Compound & Space group & System & Functional & Remark & Result & measured \\
\hline
InN & F-43m & $\mathrm{P_{In}}$, 1 out of 16 & HSE12 & - & theoretical maximum bandgap in the neighbourhood of the Fermi energy 0.561 eV; theoretical energy separation between the highest filled and lowest empty states 0.000 eV & undoped InN (zincblende, F-43m): band gap = 0.61 eV (direct) \\
ScCuHfS4 & Imma & As substituting for S (next to 1 Cu, 1 Hf and 2 Sc), 1 in 16 & HSE06 & - & theoretical maximum bandgap in the neighbourhood of the Fermi energy 0.490 eV; theoretical energy separation between the highest filled and lowest empty states 0.000 eV & - \\
BaP$_{10}$ & Cmc2$_1$ & $\mathrm{Na_{Ba}}$, 1 out of 6 & vdW-DF-cx & - & theoretical maximum bandgap in the neighbourhood of the Fermi energy 1.202 eV; theoretical energy separation between the highest filled and lowest empty states 0.000 eV & - \\
KNbO$_3$ & Amm2 & $\mathrm{Ba_{K}}$, 1 out of 6 & HSE06 & - & theoretical maximum bandgap in the neighbourhood of the Fermi energy 2.947 eV; theoretical energy separation between the highest filled and lowest empty states 0.000 eV & - \\
Mg2AgInSe4 & Cm & - & DSH & - & theoretical maximum bandgap in the neighbourhood of the Fermi energy 1.741 eV; theoretical energy separation between the highest filled and lowest empty states 1.741 eV & - \\
Zn$_2$BiVO$_6$ & P-1 & $\mathrm{Cd_{Bi}}$, 1 out of 4 & HSE06 & - & theoretical maximum bandgap in the neighbourhood of the Fermi energy 2.207 eV; theoretical energy separation between the highest filled and lowest empty states 1.907 eV; total spin magnetic moment of the cell 1 μ_B; maximum site-projected spin moment 0.844 μ_B & undoped Zn2BiVO6 (P-1): band gap = 2.4 eV (powder, diffuse reflectance) \\
CdRhF$_6$ & R-3 & $\mathrm{V_{Cd}}$[0], simulation box of 32 atoms & LDA & - & theoretical maximum bandgap in the neighbourhood of the Fermi energy 1.498 eV; theoretical energy separation between the highest filled and lowest empty states 0.000 eV & - \\
PbO & P2$_1$2$_1$2$_1$ & $\mathrm{In_{Pb}}$ (site 2 of 2), 1 out of 16 & vdW-DF2 & doubtful & theoretical maximum bandgap in the neighbourhood of the Fermi energy 0.781 eV & undoped PbO (phase not stated): band gap = 2.8 eV \\
Cd$_4$S$_3$Te & P-4m2 & $\mathrm{V_{Te}}$[0], simulation box of 32 atoms & HISS & - & theoretical maximum bandgap in the neighbourhood of the Fermi energy 1.800 eV; theoretical energy separation between the highest filled and lowest empty states 1.800 eV & - \\
YWN$_3$ & R3c & $\mathrm{Y_{W}}$[0], simulation box of 40 atoms & HSE06 & - & theoretical maximum bandgap in the neighbourhood of the Fermi energy 1.244 eV; theoretical energy separation between the highest filled and lowest empty states 0.755 eV; total spin magnetic moment of the cell 3 μ_B; maximum site-projected spin moment 0.475 μ_B & - \\
TlCuMnSe$_2$ & I-4m2 & - & GAM & not the ground state & theoretical maximum bandgap in the neighbourhood of the Fermi energy 0.503 eV; theoretical energy separation between the highest filled and lowest empty states 0.503 eV & - \\
Sr2MgMoO6 & P-1 & P substituting for O (site 1 of 3), 1 in 18 & HISS & doubtful & theoretical maximum bandgap in the neighbourhood of the Fermi energy 1.694 eV & undoped Sr2MgMoO6 (P-1): optical gap = 2.7 eV (at room temperature, from the onset of optical absorption) \\
ZrTeSe4 & P2/m & - & r²SCAN+rVV10 & - & theoretical maximum bandgap in the neighbourhood of the Fermi energy 0.926 eV; theoretical energy separation between the highest filled and lowest empty states 0.926 eV & - \\
Mg$_3$BN$_3$ & P4/mmm & - & HSE12s & - & theoretical maximum bandgap in the neighbourhood of the Fermi energy 1.275 eV; theoretical energy separation between the highest filled and lowest empty states 1.275 eV & - \\
Pb7S2Se3Te2 & P-1 & Cl substituting for Se (site 1 of 2), 1 in 6 & PBEsol & - & theoretical maximum bandgap in the neighbourhood of the Fermi energy 0.217 eV; theoretical energy separation between the highest filled and lowest empty states 0.000 eV & - \\
Y$_6$ScGaN$_8$ & P2/m & $\mathrm{Li_{i}}$[0], simulation box of 32 atoms & r²SCAN & - & theoretical maximum bandgap in the neighbourhood of the Fermi energy 0.609 eV; theoretical energy separation between the highest filled and lowest empty states 0.000 eV & - \\
CdZnO$_2$ & I-42d & $\mathrm{Al_{Zn}}$, 1 out of 8 & HSE06 & - & theoretical maximum bandgap in the neighbourhood of the Fermi energy 1.362 eV; theoretical energy separation between the highest filled and lowest empty states 0.000 eV & - \\
BeZn3Te4 & P-4m2 & - & mBEEF & - & theoretical maximum bandgap in the neighbourhood of the Fermi energy 2.156 eV; theoretical energy separation between the highest filled and lowest empty states 2.156 eV & - \\
wurtzite GaP & P6$_3$mc & - & HSE06 & - & theoretical maximum bandgap in the neighbourhood of the Fermi energy 2.213 eV; theoretical energy separation between the highest filled and lowest empty states 2.213 eV & GaP (P63mc): band gap = 2.19 eV (nanostructure, film, 10 K, photoluminescence excitation) \\
TeI4 & P-1 & Sb substituting for Te, 1 in 6 & HSE06+D3(BJ) & - & theoretical maximum bandgap in the neighbourhood of the Fermi energy 1.556 eV; theoretical energy separation between the highest filled and lowest empty states 0.000 eV & - \\
NaGeSbO$_5$ & C2/c & - & r²SCAN & - & theoretical maximum bandgap in the neighbourhood of the Fermi energy 3.026 eV; theoretical energy separation between the highest filled and lowest empty states 3.026 eV & - \\
B3As2Sb & I-4m2 & S substituting for As, 1 in 10 & HSE06 & - & theoretical maximum bandgap in the neighbourhood of the Fermi energy 1.252 eV; theoretical energy separation between the highest filled and lowest empty states 0.000 eV & - \\
Ba2MnWO6 (barium manganese tungstate) & I4/mmm & - & PBEsol & not the ground state & theoretical maximum bandgap in the neighbourhood of the Fermi energy 0.408 eV; theoretical energy separation between the highest filled and lowest empty states 0.000 eV & - \\
chalcopyrite ZnSiAs$_2$ & I-42d & $\mathrm{Hf_{Zn}}$, dopant: Hf, 25% & r²SCAN & doubtful: the moment doesn't fit the electron count, so bands are partly filled on this k-mesh & theoretical maximum bandgap in the neighbourhood of the Fermi energy 0.779 eV; theoretical energy separation between the highest filled and lowest empty states 0.000 eV & undoped ZnSiAs2 (chalcopyrite, I-42d): band gap = 1.7 eV (298 K) \\